Simulation summary

[GGA-PBEsol] Si6C5 [C2/m]: density = 3.690 g/cm³, mean distance to the nearest neighbour = 2.018 Å, lattice constant a = 5.056 Å, lattice constant b = 8.542 Å, lattice constant c = 5.092 Å, β of the conventional cell = 110.7 °
[EAM (force field)] orthorhombic FeCoPtNi [Pmmm], at 1.5 GPa: volume = 11.6 Å³ per atom
[SCAN] tetragonal Cs6CoZnCl10 [I-42m]: net moment = 0.17 μB per atom
[GGA-PBEsol] trigonal HfTiVN3 [P3m1], +1.6% biaxial strain in the (11-20) plane (remark: doubtful): density of states within about 0.2 eV of the Fermi level = 0.528 states/eV per atom
[GGA-PBEsol] Heusler MnFe2Al: net moment = 0.51 μB per atom [measured: saturation moment per atom = 0.395 μB (magnetization)]
[TPSS] hexagonal NbMoN2 [P-6m2]: density of states within about 0.2 eV of the Fermi level = 0.474 states/eV per atom, mean Fermi velocity = 3.909 10⁵ m/s
[revTPSS] Li2SnWO6 [R3]: calculated smallest direct gap = 3.000 eV
[GGA-PBE] gold (Au): density of states within about 0.2 eV of the Fermi level = 0.293 states/eV per atom, mean Fermi velocity = 13.28 10⁵ m/s, shear modulus (Hill average) = 19.42 GPa, Young's modulus (Hill average) = 55.65 GPa, elastic constant C11 = 153.5 GPa, elastic constant C12 = 131.0 GPa [measured: shear modulus = 28 GPa (fcc, 293 K), Young's modulus = 79 GPa (fcc), C11 = 186 GPa (fcc), C12 = 163.1 GPa (single crystal, 300 K, adiabatic)]
[GGA-PBEsol] monoclinic Ni3AuCu2Sn2 [Pm], +2.4% biaxial strain in the (001) plane: lattice constant a = 5.483 Å, lattice constant b = 4.418 Å, lattice constant c = 5.327 Å, density = 10.82 g/cm³, mean distance to the nearest neighbour = 2.587 Å, shortest distance from Cu to its first shell of neighbours = 2.522 Å
[GGA-PBEsol] half-Heusler magnesium silver antimonide, +1.2% biaxial strain in the (001) plane: density of states within about 0.2 eV of the Fermi level = 0.165 states/eV per atom, mean Fermi velocity = 7.103 10⁵ m/s, energy relative to the unstrained cell = 1.355 meV/atom, mean in-plane stress, positive in tension = 0.738 GPa
[GGA-PBE] Ga2AlSb3 [Imm2], at 3 GPa: volume = 28.4 Å³ per atom
[r²SCAN] cubic lanthanum zirconate (La2Zr2O7) [Fd-3m], +1.5% uniaxial strain along [001]: density = 5.976 g/cm³, mean distance to the nearest neighbour = 2.173 Å, shortest distance from O to its first shell of neighbours = 2.104 Å, longest distance from O to its first shell of neighbours = 2.346 Å, mean transverse strain = -0.421 % [measured: unstrained La2Zr2O7 (pyrochlore, Fd-3m): density = 6.0941 g/cm³ (ceramic, theoretical density from XRD cell, X-ray lattice parameter)]
[GGA-PBEsol] B2 WMo [Pm-3m]: volume = 15.5 Å³ per atom
[EAM (force field)] L12 PtNi3 [Pm-3m], on the lattice of PtCu3 (remark: without LO-TO splitting): top optical phonon = 270 cm⁻¹
[LDA] orthorhombic Mn3CuZn4 [Cmmm]: net moment = 0.95 μB per atom
[AM05] monoclinic TiNb5 [P2/m], on the lattice of ZrNb5: density of states within about 0.2 eV of the Fermi level = 1.620 states/eV per atom
[GGA-PBE] rhombohedral CuAg7O4 [R-3m], -1% biaxial strain in the (10-10) plane: energy relative to the unstrained cell = 0.164 meV/atom, mean in-plane stress, positive in tension = -0.128 GPa
[r²SCAN] Ni [Fm-3m]: density of states within about 0.2 eV of the Fermi level = 1.263 states/eV per atom, mean Fermi velocity = 3.458 10⁵ m/s, spin polarisation near the Fermi level = -77.82 %, largest spin moment on one atom = 0.766 μB [measured: ordered moment = 0.6 μB (for Ni, reduced to saturation at 0 K)]
[PET-MAD-S 1.6 (machine-learned potential)] orthorhombic ScInN2 [Pmmn]: bulk modulus = 192 GPa
[MACE-MPA-0 (machine-learned potential)] tetragonal sodium lanthanum titanate (NaLaTi2O6) [P4/mmm]: bulk modulus = 189 GPa
[GGA-PBE] monoclinic GeSi5C6 [Cm]: hole mass (harmonic mean over directions) = 0.478 m_e
[rev-vdW-DF2] B31 nickel monosilicide, -1% biaxial strain in the (001) plane: calculated band gap = 0.00 eV [measured: unstrained NiSi (Pnma): band gap = 0 eV (metallic, no gap)]
[MACE-MPA-0+D3(BJ) (machine-learned potential)] Ga2Al3N2As3 [Cm] (remark: doubtful: it relaxed to a cell whose proportions differ from the given one's by over 8%; without LO-TO splitting): top optical phonon = 552 cm⁻¹
[PBE+D3(BJ)] monoclinic Ag2PNS4 [Cm]: calculated band gap = 0.00 eV
[r²SCAN] cubic ZrSc3N4 [Pm-3m]: volume = 11.5 Å³ per atom
[GGA-PBE] tetragonal CsKAu2 [P4/mmm] (remark: doubtful: the gap is so narrow that the bands may be inverted): hole mass (harmonic mean over directions) = 0.174 m_e
[PW91] monoclinic TaNb3C4 [C2/m]: density of states within about 0.2 eV of the Fermi level = 0.366 states/eV per atom
[SCAN] hexagonal TiSiC2 [P63mc], +1.6% biaxial strain in the (11-20) plane: calculated band gap = 1.29 eV
[HSE06] orthorhombic BaAg2TiSe4 [I222], -3% biaxial strain in the (010) plane: calculated smallest direct gap = 0.789 eV
[SCAN] rhombohedral MgNiFe4O8 [R3m], at 3 GPa: net moment = 0.86 μB per atom [measured: MgNiFe4O8 (alloy, Fd-3m): saturation moment per atom = 0.2132 μB (nanostructure, 5 K, SQUID saturation magnetization)]
[AM05] hexagonal niobium phosphide (NbP) [P-6m2]: volume = 15.5 Å³ per atom
[r2SCAN0] cubic perovskite strontium titanate: calculated smallest direct gap = 4.875 eV [measured: smallest direct gap = 3.77 eV (cubic perovskite, single crystal, 300 K, spectroscopic ellipsometry)]